Computed values

compound; space group; theory; result; observed
tetragonal PtZnSeTe; #123; PET-OMAD-S (machine-learned potential); "VRH shear modulus G 32.50 GPa; aggregate Young's modulus Y (VRH) 87.96 GPa; C11 138.5 GPa; C12 107.8 GPa; C13 50.20 GPa; C33 205.1 GPa"; -
monoclinic ordered CdS0.1Se0.8Te0.1; #8; PET-MAD-S 1.6 (machine-learned potential); "VRH shear modulus G 15.07 GPa; aggregate Young's modulus Y (VRH) 40.88 GPa; ν (Hill average) 0.356; longitudinal sound speed in the polycrystalline material 3.510 km/s; transverse acoustic velocity vT in polycrystalline form 1.659 km/s; Debye temperature (elastic) 180.8 K"; -
rutile-type zirconia; -; PBE; "VRH shear modulus G 91.83 GPa; aggregate Young's modulus Y (VRH) 238.6 GPa; C11 238.0 GPa; C12 171.2 GPa; C13 140.3 GPa"; "ZrO2 (monoclinic, P21/c): shear modulus = 96.3 GPa (polycrystal, 298 K); ZrO2 (phase not stated): Young's modulus = 200 GPa"
trigonal Rb2PdC2; #164; PBE; "VRH shear modulus G 13.40 GPa; aggregate Young's modulus Y (VRH) 35.13 GPa; C11 32.93 GPa; C12 15.13 GPa; C13 9.03 GPa"; -
Co2Ni2Mn; R-3m; PET-OMat-S (machine-learned potential); "VRH shear modulus G 98.17 GPa; aggregate Young's modulus Y (VRH) 236.0 GPa; C11 300.8 GPa; C12 75.13 GPa; C13 32.66 GPa; C33 307.9 GPa"; -
cubic SrHg; #221; MACE-MPA-0 (machine-learned potential); "VRH shear modulus G 16.51 GPa; aggregate Young's modulus Y (VRH) 41.08 GPa; C11 45.63 GPa; C12 17.32 GPa; C44 18.30 GPa; ν (Hill average) 0.244"; -
zinc-blende gallium phosphide; -; PBE; "VRH shear modulus G 51.19 GPa; aggregate Young's modulus Y (VRH) 125.6 GPa; C11 125.0 GPa; C12 52.33 GPa; C44 64.41 GPa"; shear modulus = 55.3 GPa (isotropic average of measured elastic constants), Young's modulus = 142.9 GPa (zincblende, isotropic polycrystal average), C11 = 141 GPa, C12 = 62.03 GPa (zinc blende, 300 K), C44 = 70.5 GPa (cubic, single crystal)
orthorhombic InAlAsBi; #25; PBE+D3; "VRH shear modulus G 22.85 GPa; aggregate Young's modulus Y (VRH) 58.99 GPa; ν (Hill average) 0.291; longitudinal sound speed in the polycrystalline material 3.667 km/s; transverse acoustic velocity vT in polycrystalline form 1.992 km/s; Debye temperature (elastic) 211.4 K"; -